## FeZnTe2 [R3m]
r2SCAN+rVV10 results
remark: not the ground state
net magnetic moment μ: 1.0 μ_B/atom

## NiAs-type MoN [P6_3/mmc, no. 194]
RPBE results
density of electronic states g(E) within roughly 0.2 eV on either side of the Fermi level: 0.805 states/eV per atom

## AlInMgO4 [R3m, no. 160], +1.2% axial strain in the [0001] direction
SevenNet-l3i5 (machine-learned potential) results
energy relative to the unstrained structure: 0.936 meV atom⁻¹
axial stress under uniaxial loading (tensile positive): 2.183 GPa

## BiSbTe3, 2D sheet
PBE+D3 results
computed band-gap energy: 0.8 eV

## Ba2ScNbO6 [Pmm2]
hybrid DFT (HSE06) results
computed band-gap energy: 2.5 eV

## Zr2S3Se, sheet
DFT-PBE results
remark: doubtful
IP: 6.3 eV

## TiO2-B
DFT-PBE results
minimum first-shell distance around O: 1.774 angstrom
first-shell O bond distance (max.): 2.161 angstrom

## chalcopyrite GaAgS2 [I-42d, no. 122], +3% isotropic strain within the (001) plane
PBE0@PBE results
computed band-gap energy: 2.7 eV
measured: unstrained GaAgS2 (chalcopyrite, I-42d): band gap = 2.55 eV

## LuGdBr6, 2D sheet
DFT (LDA) results
largest on-site spin moment: 6.901 Bohr magnetons

## Sn4Cu3Au [C2/m, no. 12]
DFT-PBE results
remark: doubtful: it includes the strain energy of another functional's geometry
ΔH_f: -0.1 eV per atom

## ScY3Si6N8O6 [Cm, no. 8], uniaxially strained by +1% along [100], zero transverse strain
DFT-PBEsol results
energy relative to the unstrained structure: 1.055 meV atom⁻¹
axial stress under uniaxial loading (tensile positive): 3.232 GPa

## Ni2Cu3Al3 [P4mm], at 15 GPa
DFT-PBEsol results
unit-cell parameter a: 2.965 angstrom
cell parameter along the c axis: 10.24 angstrom
crystal density: 7.175 g/cm³
average nearest-neighbour interatomic distance: 2.401 angstrom
minimum first-shell distance around Al: 2.347 angstrom
first-shell Al bond distance (max.): 2.965 angstrom

## AlGaN2 [P3m1, no. 156]
GW (G0W0 from PBE) results
computed band-gap energy: 4.1 eV

## TaNb3N4 [P-6m2], +0.5% biaxial strain in the (10-10) plane
MACE-MPA-0 (machine-learned potential) results
cell volume per atom: 11 Å3/atom

## t-Se, +2% isotropic strain within the (11-20) plane
PBE+D3(BJ) results
cell volume per atom: 25 Å3/atom
measured: unstrained Se (P3121): volume = 27.26 Å³/atom (diffraction)

## B31 NiSi, at 1.5 gigapascals
DFT-PBEsol results
unit-cell parameter a: 5.102 angstrom
lattice constant b: 3.349 angstrom
cell parameter along the c axis: 5.484 angstrom
crystal density: 6.152 g/cm³
average nearest-neighbour interatomic distance: 2.261 angstrom
measured: NiSi (Pnma): a = 5.182, b = 3.334, c = 5.619 Å (powder X-ray diffraction, on the paper's own axes); NiSi (Pnma) at ambient pressure: density = 5.93 g/cm³

## AlBNAs [P-6m2, no. 187], -2% axial strain in the [11-20] direction
PET-OMat-S+D3(BJ) (machine-learned potential) results
cell volume per atom: 15 Å3/atom

## MnS [P6_3/mmc, no. 194]
DFT-PBEsol results
remark: not the ground state
average nearest-neighbour interatomic distance: 2.325 angstrom
unit-cell parameter a: 3.177 angstrom
mean distance d_avg of the 6 nearest atoms from the S site: 2.325 angstrom

## TiWTe4, 2D sheet
DFT (r2SCAN) results
remark: doubtful
vacuum work function: 4.9 eV

## TiZr2HfSi4 [Pm, no. 6], uniaxially strained by +2% along [001], zero transverse strain
DFT-PBE results
average nearest-neighbour interatomic distance: 2.589 angstrom
minimum first-shell distance around Hf: 2.701 angstrom
first-shell Hf bond distance (max.): 2.920 angstrom

## Nb2LiNaO6 [R3, no. 146], +3.6% isotropic strain within the (0001) plane
mBJ results
remark: doubtful
direction-averaged hole mass m_h (harmonic mean): 3.797 m_0

## MoHfLi2O6 [R3, no. 146]
SCAN results
computed minimum direct energy gap: 2.863 eV

## MoSb2 [Pnnm, no. 58], +0.8% isotropic strain within the (001) plane
DFT-PBEsol results
energy relative to the unstrained structure: 2.515 meV atom⁻¹

## B2NP [P3m1, no. 156], +2% isotropic strain within the (11-20) plane
GFN1-xTB (tight binding) results
energy relative to the unstrained structure: 12.13 meV atom⁻¹
mean biaxial stress (tension positive): 10.34 GPa